DFT results

Within PET-OMat-S (machine-learned potential), NaVO2S [P4/mmm] (on the lattice of NaTaO2S) (remark: without LO-TO splitting) is found to have a maximum zone-center phonon frequency (no LO-TO splitting) of 380 cm⁻¹. fluorite-type Al2Cu ((001)-plane biaxial strain: -1.5%) was studied in PET-OMat-S (machine-learned potential) (remark: without LO-TO splitting), where its maximum zone-center phonon frequency (no LO-TO splitting) equals 295 cm⁻¹. Within PET-OMat-S (machine-learned potential), Cr2Cu2C [P4/mmm] (remark: not the ground state; without LO-TO splitting) is found to have a maximum zone-center phonon frequency (no LO-TO splitting) of 625 cm⁻¹. TiNbO4 [P-4m2] was studied in SevenNet-0 (machine-learned potential) (remark: without LO-TO splitting), where its maximum zone-center phonon frequency (no LO-TO splitting) equals 553 cm⁻¹. ordered Cd0.5Zn0.5Al2O4 [F-43m] was studied in MACE-MPA-0+D3(BJ) (machine-learned potential) (remark: without LO-TO splitting), where its maximum zone-center phonon frequency (no LO-TO splitting) equals 809 cm⁻¹. YIn2N3 [P-3m1] was studied in GGA-PBE (remark: without LO-TO splitting), where its maximum zone-center phonon frequency (no LO-TO splitting) equals 546 cm⁻¹. tin antimonide [P4/mmm] (uniaxially strained by -0.75% along [110]) was studied in WC (remark: without LO-TO splitting), where its maximum zone-center phonon frequency (no LO-TO splitting) equals 119 cm⁻¹. Experimentally, InSe (R3m) has a highest zone-centre phonon of 227 cm⁻¹ (gamma (layered), Raman). Within CHGNet 0.3.0+D3(BJ) (machine-learned potential), indium monoselenide [R3m] (remark: without LO-TO splitting) is found to have a maximum zone-center phonon frequency (no LO-TO splitting) of 166 cm⁻¹. Measurements on unstrained SiC (3C (zinc blende), F-43m) find a highest zone-centre phonon of 797.5 cm⁻¹ (292 K, FTIR reflectance). beta-silicon carbide ((111)-plane biaxial strain: +1%) was studied in GGA-PBE (remark: without LO-TO splitting), where its maximum zone-center phonon frequency (no LO-TO splitting) equals 771 cm⁻¹. Within r²SCAN, Al3Sn [I4/mmm] (remark: doubtful: it relaxed to a cell whose proportions differ from the given one's by over 8%; without LO-TO splitting) is found to have a maximum zone-center phonon frequency (no LO-TO splitting) of 235 cm⁻¹. Measurements on unstrained BN (hexagonal, P63/mmc) find a highest zone-centre phonon of 1370 cm⁻¹ (Lorentz oscillator parameters from literature infrared data). Within GFN1-xTB (tight binding), hexagonal boron nitride (uniaxial [1-100] strain of +1.6%, laterally clamped) (remark: without LO-TO splitting) is found to have a maximum zone-center phonon frequency (no LO-TO splitting) of 1218 cm⁻¹. Measurements on SiO2 (P42/mnm) find a highest zone-centre phonon of 966.2 cm⁻¹ (Raman). Within rigid-ion Morse (force field), orthorhombic tridymite (silica) [C2221] (remark: without LO-TO splitting) is found to have a maximum zone-center phonon frequency (no LO-TO splitting) of 1115 cm⁻¹. B2Al2P3As [Amm2] was studied in PET-OMat-S (machine-learned potential) (remark: without LO-TO splitting), where its maximum zone-center phonon frequency (no LO-TO splitting) equals 651 cm⁻¹. HfTaN2 [P-6m2] (at 4 gigapascals) was studied in SevenNet-0 (machine-learned potential) (remark: without LO-TO splitting), where its maximum zone-center phonon frequency (no LO-TO splitting) equals 647 cm⁻¹. 1T-hafnium diselenide [P-3m1] was studied in LDA (remark: without LO-TO splitting), where its maximum zone-center phonon frequency (no LO-TO splitting) equals 221 cm⁻¹. BaFBr [F-43m] (at 4 GPa) was studied in GGA-PBE (remark: without LO-TO splitting), where its maximum zone-center phonon frequency (no LO-TO splitting) equals 167 cm⁻¹. Ag2InSb [Pmma] was studied in MACE-MPA-0 (machine-learned potential) (remark: without LO-TO splitting), where its maximum zone-center phonon frequency (no LO-TO splitting) equals 165 cm⁻¹. Within GGA-PBEsol, ordered PbS0.5Se0.5 [P3m1] (remark: without LO-TO splitting) is found to have a maximum zone-center phonon frequency (no LO-TO splitting) of 158 cm⁻¹. Experimentally, MgS (Fm-3m) has a highest zone-centre phonon of 240 cm⁻¹ (infrared spectroscopy). Within r²SCAN, MgS [P3m1] (remark: without LO-TO splitting) is found to have a maximum zone-center phonon frequency (no LO-TO splitting) of 425 cm⁻¹. scandium aluminate [R3c] was studied in SevenNet-0+D3(BJ) (machine-learned potential) (remark: without LO-TO splitting), where its maximum zone-center phonon frequency (no LO-TO splitting) equals 716 cm⁻¹. nickel disilicide [Fm-3m] was studied in GGA-PBE (remark: without LO-TO splitting), where its maximum zone-center phonon frequency (no LO-TO splitting) equals 312 cm⁻¹. ZrMg3 [Pm-3m] was studied in GGA-PBE (remark: without LO-TO splitting), where its maximum zone-center phonon frequency (no LO-TO splitting) equals 262 cm⁻¹. Experiment gives GaN (P63mc) a highest zone-centre phonon of 692 cm⁻¹ (300 K, inelastic x-ray scattering). gallium nitride was studied in PBE+D3 (remark: without LO-TO splitting), where its maximum zone-center phonon frequency (no LO-TO splitting) equals 665 cm⁻¹. purple plague (Al2Au) was studied in BLYP (remark: without LO-TO splitting), where its maximum zone-center phonon frequency (no LO-TO splitting) equals 232 cm⁻¹.